DFT results

half-Heusler TiCoSb [F-43m] / HSE / calculated direct band gap 2.42 eV
rhombohedral ordered Y2Te1.5S1.5 [R3m, #160] / HSE06+D3 / calculated direct band gap 1.51 eV / calculated band gap in the presence of spin-orbit coupling 0.65 eV / density ρ 5.08 g/cm^3 / ΔE vs. competing phases 176 meV/atom
X1-Tb2SiO5 / HSE (remark: 4f levels left out) / calculated direct band gap 6.63 eV
Na2GaTeO4F3 [Imma] / HSE / calculated direct band gap 3.42 eV
SrRh2O4 [Pnma] / r²SCAN / calculated direct band gap 0.96 eV
monoclinic Hf1 O5 Si1 Sr1 [C2/c, #15] / HSE / calculated direct band gap 6.51 eV / density ρ 5.79 g/cm^3 / ΔE vs. competing phases 12 meV/atom
tetragonal Ba1 Ga2 Mg2 N4 [P4/m, #83] / r2SCANh / calculated direct band gap 2.86 eV / density ρ 5.31 g/cm^3 / ΔE vs. competing phases -23 meV/atom
monoclinic Ba1 Cu1 O6 Si2 [Pc, #7] / HSE / calculated direct band gap 4.26 eV / density ρ 4.20 g/cm^3
SnGeF4 [Cmce] / r2SCAN+rVV10 / calculated direct band gap 4.37 eV
orthorhombic Ba3 O2 Te1 [Immm, #71] / r2SCAN+rVV10 / calculated direct band gap 2.16 eV
hexagonal Ca10 O25 V6 [P-6, #174] / HSE / calculated direct band gap 3.78 eV
CdZnSeS [Pmc21] / HSE / calculated direct band gap 2.26 eV / calculated band gap in the presence of spin-orbit coupling 2.16 eV; vs measured: Cd0.5Zn0.5S0.5Se0.5 (wurtzite, P63mc): band gap 2.45 eV (film, 300 K, optical transmission), band gap 2.43 eV (film, 300 K, optical transmission)
monoclinic F4 Ga8 O12 Pb1 [C2/m, #12] / rev-vdW-DF2 / calculated direct band gap 1.61 eV
orthorhombic As1 O4 Ta1 [Pmna, #53] / HSE / calculated direct band gap 4.32 eV / calculated band gap in the presence of spin-orbit coupling 3.75 eV
triclinic F2 Mo1 O4 Sn1 [P-1, #2] / HSE / calculated direct band gap 4.26 eV / calculated band gap in the presence of spin-orbit coupling 4.21 eV
orthorhombic K2 Pt3 S4 [Fmmm, #69] / HSE / calculated direct band gap 2.45 eV
orthorhombic Ca1 Sn1 Te2 [Cmcm, #63] / HSE / calculated direct band gap 0.59 eV / calculated band gap in the presence of spin-orbit coupling 0.37 eV
orthorhombic ordered Mg0.25Cd0.25Zn0.5S [Pmm2, #25] / HSE / calculated direct band gap 3.07 eV
monoclinic As1 Bi1 O5 [C2/c, #15] / HSE / calculated direct band gap 2.42 eV / calculated band gap in the presence of spin-orbit coupling 2.45 eV
orthorhombic Cu1 Se4 Tl2 V1 [Fddd, #70] / r2SCAN+rVV10 / calculated direct band gap 0.97 eV
tetragonal F2 O3 P1 Y3 Zn1 [P4/nmm, #129] / r²SCAN / calculated direct band gap 1.90 eV
tetragonal As1 Li1 Mo1 O6 [P4_2nm, #102] / r2SCAN+rVV10 / calculated direct band gap 1.97 eV
tetragonal Ba3 K1 O10 Sn2 Ta1 [P4/mmm, #123] / HSE / calculated direct band gap 2.62 eV
MgIn2Se2S2 [Imma] / HSE / calculated direct band gap 1.17 eV
In2WN4 [R-3] / HSE / calculated direct band gap 3.15 eV
monoclinic Ag1 Ba3 F1 O6 Te1 [P2_1/m, #11] / HSE / calculated direct band gap 2.53 eV / calculated band gap in the presence of spin-orbit coupling 2.51 eV
rhombohedral B2 Hf1 Mg1 O6 [R-3, #148] / HSE / calculated direct band gap 6.95 eV / calculated band gap in the presence of spin-orbit coupling 6.78 eV
orthorhombic As1 K3 Se3 W1 [Pnma, #62] / r2SCANh / calculated direct band gap 2.01 eV / calculated band gap in the presence of spin-orbit coupling 1.99 eV / density ρ 3.95 g/cm^3 / ΔE vs. competing phases 31 meV/atom
monoclinic Cd1 Ge1 Li1 Na1 S4 [Pc, #7] / HSE06+D3 / calculated direct band gap 3.37 eV / calculated band gap in the presence of spin-orbit coupling 3.37 eV / density ρ 3.22 g/cm^3 / ΔE vs. competing phases 26 meV/atom
rhombohedral Ba3 O6 Rb1 Ta1 [R-3c, #167] / HSE / calculated direct band gap 5.11 eV
cubic ordered Mg0.75Hg0.25S [P-43m, #215] / HSE / calculated direct band gap 2.98 eV
rock-salt PbS / HSE / calculated direct band gap 0.80 eV / calculated band gap in the presence of spin-orbit coupling 0.30 eV; vs measured: smallest direct gap 0.41 eV (rocksalt, 300 K), band gap 0.41 eV (bulk)